YAl$_{2}$N$_{3}$ [Immm] by GGA-PBEsol => calculated energy band gap 1.21 eV
Cu$_{3}$Bi$_{3}$Sn$_{2}$ [P4mm], cell parameters taken from Cu$_{3}$In$_{3}$Sn$_{2}$ by RPBE (remark: doubtful) => DOS within ~0.2 eV of E$_{F}$ 0.445 states/eV per atom
Ag$_{2}$InSn [Cmmm] by r2SCAN meta-GGA => a 6.177 angstrom, b lattice parameter 8.668 angstrom, c-axis length 3.155 angstrom, density ρ 8.833 g cm⁻³, average distance from each atom to its closest neighbor 3.089 angstrom, shortest Sn–neighbor distance in the first coordination shell 3.089 angstrom
Ni2AuBi [Fm-3m] by MACE-MPA-0 (machine-learned potential) => enthalpy of formation 0.13 eV per atom
Pb$_{3}$STe$_{2}$ [I4/mmm] by GGA-PBE => volume 32.6 Å³/atom
t-Se, (0001) in-plane biaxial strain of -3.6% by optB88-vdW => calculated direct gap E$_{g}$,dir 0.202 eV [observed: unstrained Se (P3221): smallest direct gap 1.95 eV (at an unstated temperature)]
LiGaAsCl [I2$_{1}$2$_{1}$2$_{1}$], at a pressure of 3 GPa by GGA-PBE => calculated energy band gap 1.08 eV
tetragonal LaVO4 [I41/amd], -1% biaxial strain in the (100) plane by PET-OMat-S (machine-learned potential) => E$_{strained}$ − E$_{unstrained}$ 2.600 meV/atom, average of the two in-plane principal stresses (tension taken as positive) -2.740 GPa